r2SCAN gives L21 Co₂CrGa a mean atomic volume of 11.4 Å³ per atom. Experiment gives it a volume of 12.23 Å³/atom (diffraction).

r2SCAN gives interstitial S in UZrC2 [R-3m] a net cell magnetic moment change ΔM for one added S atom of 0.98 μ_B.